When CuRu₂Lu₃ (P4/mmm) is calculated with DFT (r2SCAN), the states at the Fermi level is 0.53 per eV per atom.
We ran r2SCAN+rVV10 on monoclinic Cr5Te8 (C2/m) and found that its net moment is 1.12 μB/atom. As measured, CrTe1.6 (alloy, C2/m) has a saturation moment per atom of 0.9231 μB (saturation magnetization).
When HgMoCl5 (P-1) is calculated with r2SCAN+U+rVV10, the energy above hull is 64 meV/atom, the density is 3.99 g/cm³ and the formation energy with spin-orbit coupling is -1.012 eV/atom.
We ran DFT (r2SCAN) on Fe₈Cr (I4/mmm) and found that its wavelength (dip in reflectance) is 390 nm and its reflectance (dip in reflectance) is 51 %.
When LaPb₆O₇Br (Cmcm) is calculated with r2SCAN+rVV10, the elastic constant (C44) is 19.6 GPa, the elastic constant (C55) is 22.7 GPa and the elastic constant (C66) is 17.6 GPa.
We ran DFT (r2SCAN) on In2S3 (C2/m) and found that its shear modulus is 22.4 GPa, its Young's modulus is 59.8 GPa, its Poisson ratio is 0.34, its density is 4.52 g/cm³, its hydrostatic bulk modulus is 60.2 GPa and its universal anisotropy index is 1.6. Experiment gives In2S3 (I41/amd) a density of 4.63 g/cm³ and a bulk modulus of 57 GPa (powder, 300 K, synchrotron X-ray diffraction in a diamond anvil cell).
When La₂Ba₉S₁₂ (C2/m) is calculated with hybrid DFT (HSE06), the computed band gap is 3.16 eV.
We ran r2SCAN+rVV10 shifted to the HSE06 gap on MgNaRbBr₄ (P2₁/m) and found that its onset of direct absorption at 1 per μm is 5.33 eV, its computed onset above band gap is 0.10 eV, its onset of direct absorption at 10 per μm is 6.29 eV, its direct absorption at 589 nm is 0.00 per μm and its efficiency of an ideal solar cell 0.5 μm thick by direct absorption is 0.0 %.
We ran r2SCAN+rVV10 on the Mössbauer hyperfine parameters of 155Gd in ZnGdCsS₃ (Cmcm) and found that its isomer shift against a source in SmPd3 (Gd) is 0.50 mm/s, its quadrupole coupling (Gd) is 3.05 mm/s, its field gradient Vzz (Gd) is 6.93 ×10²¹ V/m² and its field gradient's asymmetry (Gd) is 0.44.
We ran r2SCAN+rVV10 on In5Br3Cl2 (C2/m) and found that its energy of formation is -0.79 eV/atom.
We ran r2SCAN+rVV10 on HgCsN (C2/m) and found that its mean Bader basin volume (Cs) is 41.0 Å³, its mean Bader basin volume (Hg) is 37.8 Å³ and its mean Bader basin volume (N) is 20.1 Å³.
When CuBaS₂ (P4/nmm) is calculated with DFT (r2SCAN), the permittivity at 633 nm (ε1) is 1.9 and the permittivity at 633 nm (ε2) is 1.7.
We ran DFT (r2SCAN) on In₂ZnRh₄Ni (P4/mmm) and found that its site moments (Ni) is 1.18 μB and its site moments (Rh) is 0.33 μB.
We ran DFT (r2SCAN) on hcp In and found that its plasma frequency is 10.35 eV, its rms Fermi velocity is 15.6 ×10⁵ m/s, its resistivity times mean free path is 7.35 ×10⁻¹⁶ Ω m², its lowest plasma frequency is 10.05 eV, its highest plasma frequency is 10.92 eV and its resistivity times mean free path along best axis is 6.60 ×10⁻¹⁶ Ω m². Experimentally, In (I4/mmm) has a plasma energy of 10.9 eV (unrestricted Drude plus two-Lorentz fit).
When Ce₃KRb₄Se₈ (R3̄m) is calculated with r2SCAN+rVV10, the volume is 32.6 Å³/atom.
We ran hybrid DFT (HSE06) on NpLi₂NaI₆ (R3) and found that its computed least direct gap is 3.54 eV.
When MoYbRa₂O₆ (R3̄m) is calculated with hybrid DFT (HSE06), the computed least direct gap is 0.40 eV.
When MgTl₂F₈ (C2/m) is calculated with hybrid DFT (HSE06), the computed band gap is 4.30 eV.
We ran r2SCAN+rVV10 on C12H9BrCl3NO (P-1) and found that its electrons per atom (filled shells, N 2p) is 4.0, its band centre from the valence band top (filled shells, N 2p) is -5.70 eV, its electrons per atom (filled shells, Br 4p) is 5.0, its band centre from the valence band top (filled shells, Br 4p) is -2.50 eV, its electrons per atom (filled shells, Cl 3p) is 5.0 and its band centre from the valence band top (filled shells, Cl 3p) is -3.64 eV.
When GaAgFr₂Cl₆ (Fm3̄m) is calculated with r2SCAN+rVV10 shifted to the HSE06 gap, the direct absorption at 589 nm is 0.00 per μm and the efficiency of an ideal solar cell 0.5 μm thick by direct absorption is 5.5 %.
We ran DFT (r2SCAN) on Co₃Dy₂Si₅ (Ibam) and found that its resistivity times mean free path along worst axis is 27.3 ×10⁻¹⁶ Ω m² and its spin polarisation of current is 14 %.
We ran DFT (r2SCAN) on Zn₅PtPd₆ (Immm) and found that its permittivity at 633 nm (ε1) is -6.8 and its permittivity at 633 nm (ε2) is 19.
We ran r2SCAN+rVV10 shifted to the HSE06 gap on NbTl₂CsBr₈ (P2/m) and found that its refractive index at 589 nm (along c) is 1.84, its refractive index at 589 nm (along b) is 2.02 and its refractive index at 589 nm (perpendicular to the bc plane) is 2.54.
We ran DFT (r2SCAN) on BaK₂Sb₂O₇ (I4/mmm) and found that its electron density of states mass is 0.43 m_e, its effective density of conduction states at 300 K is 7.2e+18 per cm³, its distance to the next conduction band is 2.47 eV, its hole mass is 3.8 m_e, its hole density of states mass is 4.6 m_e and its effective density of valence states at 300 K is 2.5e+20 per cm³.